Computed values

Compound & Symmetry & Case & Method & Remark & Result & measured \\
\hline
2H-ScCuO₂ & - & uniaxial strain ∥ [0001]: +1% & r²SCAN & - & strain energy Es 1.255 meV atom⁻¹; σ (uniaxial, tension positive) 3.180 GPa & - \\
trigonal CaMg₂AsP & P3m1, No. 156 & 1/1 SL & PET-MAD-S 1.6 (machine-learned potential) & - & average lattice thermal conductivity at 300 K 5.919 W/(m·K); lattice thermal conductivity perpendicular to the c axis at 300 K 6.612 W/(m·K); lattice thermal conductivity parallel to c (300 K) 4.534 W/(m·K); directionally averaged lattice thermal conductivity at 300 K without isotope scattering 6.010 W/(m·K) & - \\
rhombohedral Cd₂Pb₂SnS₅ & R3m, No. 160 & - & PBEsol & - & bulk modulus B 69 GPa & - \\
trigonal ordered In₀.₅Ga₀.₅P₀.₅Sb₀.₅ & P3m1, No. 156 & biaxially strained by -3% in the (0001) plane & LAK & - & density of states N(E) averaged over approximately EF ± 0.2 eV 0.144 states/eV per atom & - \\
tetragonal RhCoPd₂As₂ & P-4m2, No. 115 & - & AM05 & doubtful: it includes the strain energy of another functional's geometry & formation energy -0.4 eV per atom & - \\
hexagonal ZrAg₃ & P6₃/mmc, No. 194 & - & r²SCAN+SOC & - & volume 19 A^3/atom & - \\
trigonal Y₃CuZn₂ & P-3m1, No. 164 & - & PET-OMAD-S (machine-learned potential) & - & formation energy -0.3 eV per atom & - \\
orthorhombic CdInNO & Pmc2₁, No. 26 & at the lattice parameters of ZnInNO & r²SCAN & - & average nearest-neighbour interatomic distance 2.051 Å; ⟨d⟩ from the Cd site to its 4 NNs 2.123 Å & - \\
tetragonal Mo₂SiP & P4mm, No. 99 & - & PET-OMat-S (machine-learned potential) & - & elastic stiffness c44 146.2 GPa; ν_VRH 0.222; longitudinal sound velocity vl (polycrystalline) 7.381 km/s; S-wave velocity of the polycrystalline material 4.411 km/s; Debye temperature derived from elastic moduli 603.5 K & - \\
orthorhombic ordered In₀.₂₅Ga₀.₅Al₀.₂₅As & Amm2, No. 38 & uniaxial strain ∥ [100]: -3% & r²SCAN & - & softest optical mode frequency at q = 0 (negative if unstable) 47.73 cm^-1 & - \\
orthorhombic Ta₃MoC₄ & Pmmm, No. 47 & - & PBEsol & - & Debye temperature derived from elastic moduli 605.6 K & - \\
trirutile-type MgBi₂O₆ & - & biaxially strained by +1% in the (001) plane & PBEsol & - & softest optical mode frequency at q = 0 (negative if unstable) 64.79 cm^-1 & - \\
tetragonal ZrSnO₄ & P-42₁m, No. 113 & 2/2 SL & PBEsol & - & volume 12 A^3/atom & - \\
CoRh3Se8 & R-3m & - & HSE03 & - & theoretical band gap 0.0 eV & - \\
rhombohedral MnVF₆ & R-3, No. 148 & - & HSE06 & doubtful: it relaxed to a cell whose proportions differ from the given one's by over 8% & magnetic moment per atom 0.8 μB per atom & - \\
cubic NbIrTiAl & F-43m, No. 216 & - & HISS & not the ground state & density of states N(E) averaged over approximately EF ± 0.2 eV 0.032 states/eV per atom; electron spin polarization in an energy window around EF 96.99 %; polycrystalline shear modulus in the Voigt-Reuss-Hill approximation 114.5 GPa; aggregate Young's modulus Y (VRH) 289.9 GPa; elastic stiffness c11 332.4 GPa; elastic stiffness c12 142.9 GPa & - \\
monoclinic ZrVC & C2/m, No. 12 & - & vdW-DF3-opt1 & - & formation energy -0.6 eV per atom & - \\
orthorhombic BaAu₂SnTe₄ & I222, No. 23 & - & GAM & doubtful: it relaxed to a cell whose proportions differ from the given one's by over 8% & bulk modulus B 15 GPa & - \\
CsSnCl3 & I4/mcm & - & LDA & - & bulk modulus B 30 GPa & - \\
monoclinic ordered Zr₀.₅Ti₀.₅Se₂ & P2/m, No. 10 & biaxially strained by -1.5% in the (100) plane & r²SCAN+D3(BJ) & - & volume 23 A^3/atom & unstrained Zr0.5Ti0.5Se2 (P2/m): volume = 23.13 Å³/atom (diffraction) \\
orthorhombic In₂TeMoO₈ & Cmmm, No. 65 & - & r²SCAN & doubtful & softest optical mode frequency at q = 0 (negative if unstable) -251.6 cm^-1 & - \\
Ti2Sn & I4/mmm & +1.2% shear strain between [001] and [100] & r²SCAN & - & theoretical band gap 0.0 eV & - \\
cubic SrPdF₆ & Fm-3m, No. 225 & biaxially strained by +3% in the (001) plane & PBEsol & - & theoretical band gap 2.0 eV & - \\
chalcopyrite AgAlSe2 & I-42d & - & LDA & - & volume 24 A^3/atom & volume = 23.83 Å³/atom (diffraction) \\